{"formula": "KOCN", "sg": "R3m", "xc": "DFT (r2SCAN)", "net magnetic moment [μB per atom]": 0.00}
{"formula": "HgAl2Te4", "sg": "I-4", "xc": "DD-r2SCANH with spin-orbit coupling", "calculated band gap [eV]": 1.85}
{"formula": "monoclinic NaSbS2", "sg": "C2/c", "xc": "hybrid DFT (HSE06)", "calculated band gap [eV]": 1.39, "lab value": "band gap = 1.73 eV (monoclinic, powder, 300 K, UV-Vis diffuse reflectance)"}
{"formula": "Sc2BeZn", "sg": "Fm-3m", "xc": "DFT (r2SCAN)", "resistivity at 300 K [μΩ cm]": 24.1}